crystal	symmetry	system	theory	remark	result	measured
trigonal Ge5Si	P3m1, trigonal	-	mBJ	-	calculated band gap 0.99 eV	-
trigonal In3GaSe3S	P3m1, trigonal	at 4 GPa	GW (G0W0@PBE)	-	calculated band gap 1.42 eV	-
cubic CdMgGa4O8	F-43m, cubic	-	PBE+D3	-	mean electron mass 0.24 electron masses	-
AuSbSSe	R3m	at 4 GPa	PBE+D3	-	calculated band gap 0.20 eV	-
tetragonal Al3As2Sb	I-4m2, tetragonal	-	HSE06@PBE	-	calculated band gap 1.74 eV	-
TiZrPTe2	-	sheet	PW91	-	work function 5.05 eV	-
MnZrO3	R-3	+0.8% uniaxial strain along [1-100]	GGA-PBE	-	largest spin moment on one atom 4.404 μB	-
trigonal InGa3S4	P3m1, trigonal	-	r2SCAN+D3(BJ)	-	volume 22.6 Å³ per atom	-
rhombohedral Sc2InGaSe6	R3, rhombohedral	+3% biaxial strain in the (0001) plane	GGA-PBEsol	-	volume 24.2 Å³ per atom	-
monoclinic zirconium germanate (ZrGeO4)	C2/m, monoclinic	-	MACE-MPA-0 (machine-learned potential)	without LO-TO splitting	top optical phonon 849 cm⁻¹	ZrGeO4 (I41/a): highest zone-centre phonon 802 cm⁻¹ (powder, Raman spectroscopy)
BiSb3Se2Te4	-	2D sheet, -0.5% uniaxial strain along a shortest lattice vector	HSE06@PBE	-	calculated smallest direct gap 1.334 eV	-
orthorhombic Al2B2N3As	Pmm2, orthorhombic	at 2 GPa	rVV10	-	mean electron mass 0.32 electron masses	-
AgIn	P3m1	+0.8% biaxial strain in the (0001) plane	r²SCAN	-	energy relative to the unstrained cell 0.596 meV/atom; mean in-plane stress, positive in tension 0.522 GPa	-
tetragonal CsKGe2Cl6	P4/mmm, tetragonal	-	MACE-MPA-0 (machine-learned potential)	-	volume 30.0 Å³ per atom	-
tetragonal Y2InN3	I4/mmm, tetragonal	-	r²SCAN	-	calculated smallest direct gap 1.226 eV	-
cubic RbCaHfNbO6	F-43m, cubic	-	DFT-LDA	-	energy of formation -3.28 eV per atom	-
orthorhombic BaSrZr2O6	Pmm2, orthorhombic	-	rSCAN	doubtful: it includes the strain energy of another functional's geometry	energy of formation -3.61 eV per atom	-
Au4InBi	R3	-3% uniaxial strain along [0001]	GGA-PBEsol	doubtful	energy relative to the unstrained cell 3.286 meV/atom	-
NiRu2	Immm	-	DFT-LDA	without LO-TO splitting	top optical phonon 264 cm⁻¹	-
tetragonal RuIrO4	P-42_1m, tetragonal	-1.5% biaxial strain in the (110) plane	r2SCAN+rVV10	-	density of states within about 0.4 eV of the Fermi level 0.450 states/eV per atom	-
rhombohedral Mn2Ni4InSb	R-3m, rhombohedral	+0.5% biaxial strain in the (0001) plane	GGA-PBE	-	strain normal to the (0001) plane -0.342 %	-
orthorhombic Sr3Zr2TiO9	Cmmm, orthorhombic	-	GGA-PBEsol	without LO-TO splitting	top optical phonon 823 cm⁻¹	-
orthorhombic Cs2Sn2Cl3Br3	Pmm2, orthorhombic	+1.2% biaxial strain in the (001) plane	HSE	-	calculated band gap 1.47 eV	unstrained CsSnCl1.5Br1.5 (alloy, Pm-3m): band gap 2.26 eV (diffuse reflectance)
rhombohedral Sn3ZnO4	R3m, rhombohedral	at 0.5 GPa	rev-vdW-DF2	-	volume 16.8 Å³ per atom	-
15R-silicon carbide	-	-	Vashishta (force field)	-	volume 10.3 Å³ per atom	SiC (P3m1): volume 10.34 Å³/atom (diffraction)
pyrite-type CdSe2	-	+2% biaxial strain in the (001) plane	HSE06@PBE	-	calculated band gap 1.40 eV	-
rhombohedral Sc4InN5	R-3m, rhombohedral	+2.25% shear strain between [0001] and [1-100]	GGA-PBEsol	-	hole mass (harmonic mean over directions) 0.384 m_e; energy relative to the unstrained cell 2.197 meV/atom; shear stress 2.728 GPa	-
In2GaAlS6	P-6m2	-	SevenNet-0 (machine-learned potential)	-	bulk modulus 72 GPa	-
YGaTl	P-62m	-	GGA-PBEsol	-	density of states within about 0.2 eV of the Fermi level 0.641 states/eV per atom	-
Pb3Hg3S2Se4	P4mm	-	GGA-PBE	-	energy of formation -0.28 eV per atom	-
cadmium iodide (CdI2)	-	2D sheet, +2% biaxial strain in its plane	GLLB-SC	-	mean electron mass 0.51 electron masses	-
rhombohedral LiHNb2O6	R3, rhombohedral	at 3 GPa	GGA-PBEsol	-	hole mass (harmonic mean over directions) 1.647 m_e	-